cubic SrF2 (Fm-3m) by rev-vdW-DF2 (remark: without LO-TO splitting) → top zone-centre optical mode 284 cm⁻¹; vs measured: highest zone-centre phonon 383 cm⁻¹ (fluorite, 300 K)
D019 YAl3 (P63/mmc) by r2SCAN+D3 → enthalpy of formation -0.47 eV atom⁻¹; vs measured: formation enthalpy -185.6 kJ/mol, or -0.4809 eV/atom (Calvet calorimetry)
Bi2CdS4 (C2/m) by r2SCANh → enthalpy of formation -0.53 eV atom⁻¹
xenotime YPO4, on the r2SCAN structure by QSGW with the vertex → computed direct gap Eg^dir 10.07 eV; vs measured: optical gap 8.55 eV (powder, 7 K, exciton peak in VUV luminescence excitation spectrum)
beta-K2SO4-type Tl2SeO4 by rev-vdW-DF2 → lattice parameter a 7.976 Å, cell parameter along the b axis 6.007 Å, cell parameter along the c axis 11.030 Å; vs measured: a = 7.927, b = 6.086, c = 10.934 Å (291 K, diffraction, on the paper's own axes)
α-BeSO4 by r2SCAN+rVV10 → average volume per atom 11.3 Å³/atom; vs measured: volume 11.59 Å³/atom (diffraction)
B4 Li2 O7 (I41cd, tetragonal) by BEEF-vdW → average volume per atom 9.6 Å³/atom; vs measured: volume 8.85 Å³/atom (diffraction)
GdVO4 (I41/amd) by optB86b-vdW → elastic modulus C33 296 GPa, elastic modulus C44 42.7 GPa, elastic modulus C66 13.3 GPa
CsCl-type GdRh by B3LYP → Debye temp. 221 K; vs measured: Debye temperature 198 K (CsCl type, polycrystal, calorimetric, heat pulse calorimetry)
La1 O3 Rh1 (Pnma, orthorhombic) by BEEF-vdW → enthalpy of formation -2.15 eV atom⁻¹
rock-salt LiF by r2SCAN+rVV10 → lattice parameter a 3.974 Å; vs measured: a = 4.02 Å (sodium chloride structure, 298 K)
Fe2 O9 Se3 (P63/m, hexagonal) by AM05 → computed direct gap Eg^dir 1.02 eV
alunite (KAl3(SO4)2(OH)6) by PBE0 → computed direct gap Eg^dir 8.98 eV
NaCl-type RbBr by B3LYP → computed band gap 5.56 eV; vs measured: band gap 7.4 eV (rocksalt)
hexagonal close-packed Ru by r2SCAN+D4 → longitudinal sound speed cl 7.10 km s⁻¹, vT 4.12 km s⁻¹, Debye temp. 573 K; vs measured: longitudinal speed of sound 6.78 km/s (single crystal, 295 K), transverse speed of sound 3.93 km/s (single crystal, 295 K), Debye temperature 580 K (A3)
fluorite-type CoSi2 (Fm-3m) by PBE+D3 → longitudinal sound speed cl 7.57 km s⁻¹, vT 3.78 km s⁻¹, Debye temp. 542 K; vs measured: Debye temperature 510 K
Cr2O3 (R-3c) by rev-vdW-DF2 → bulk modulus 214 GPa; vs measured: bulk modulus 234 GPa (eskolaite, single crystal, 298 K, adiabatic)
Ca1 Ir1 O3 (Cmcm, orthorhombic) by HSE06+D3 → spin contribution to the Ir magnetic moment 0.47 μB
europium iron garnet (Eu3Fe5O12) by r2SCAN+D4 → bulk modulus 155 GPa; vs measured: bulk modulus 155 GPa (garnet, single crystal, 298 K, from single-crystal stiffnesses)
β-Mg2Si, on the r2SCAN structure by evGW0 → computed band gap 0.81 eV; vs measured: band gap 0.78 eV (antifluorite)
smithsonite (ZnCO3) (R-3c, rhombohedral) by BLYP → elastic modulus C33 135 GPa, elastic modulus C44 30.4 GPa, elastic modulus C66 51.6 GPa
stephanite (Ag5SbS4), on the r2SCAN structure by DD-RSH-CAM with spin-orbit coupling → computed direct gap Eg^dir 1.77 eV; vs measured: band gap 1.62 eV (stephanite, powder, diffuse reflectance spectroscopy)
natrotantite (Na2Ta4O11), on the r2SCAN structure by HSE06 → computed band gap 5.02 eV; vs measured: band gap 4.3 eV (powder)
galena (PbS) (Fm-3m) by revPBE+D3 → bulk modulus 57 GPa; vs measured: bulk modulus 62.2 GPa (galena, single crystal, 298 K, from single-crystal elastic constants)
ErCl3 (C2/m) by revPBE (remark: it relaxed far from the starting structure; 4f levels left out) → computed direct gap Eg^dir 5.45 eV
Hf2Au (I4/mmm) by LDA → average volume per atom 19.3 Å³/atom; vs measured: volume 20.19 Å³/atom (diffraction)
orthorhombic BaSi2O5 by HSE06 → computed direct gap Eg^dir 6.75 eV
O3-LiCoO2, on the r2SCAN+U structure by CAM-B3LYP → computed band gap 7.68 eV
Cs1 Gd1 Te3 Zn1 (Cmcm, orthorhombic) by vdW-DF-cx → average volume per atom 35.3 Å³/atom; vs measured: volume 35.98 Å³/atom (153 K, diffraction)
chalcopyrite LiGaTe2 (I-42d, tetragonal) by rev-vdW-DF2 → lattice parameter a 6.355 Å, cell parameter along the c axis 11.900 Å; vs measured: a = 6.338, c = 11.701 Å (chalcopyrite, 300 K, powder XRD)
hexagonal La2O3 (P-3m1) by PBE → enthalpy of formation -3.39 eV atom⁻¹; vs measured: formation enthalpy -1793.7 kJ/mol (A-type hexagonal)
LuNi2B2C (I4/mmm) by BLYP → rigidity modulus μ of the isotropic aggregate 68.0 GPa, E (polycrystalline average) 180 GPa, aggregate Poisson's ratio 0.325, elastic modulus C11 255 GPa, elastic modulus C12 138 GPa, elastic modulus C13 118 GPa; vs measured: C11 293.9 GPa (77 K, ultrasonic phase method), C12 163.4 GPa (77 K, ultrasonic phase method)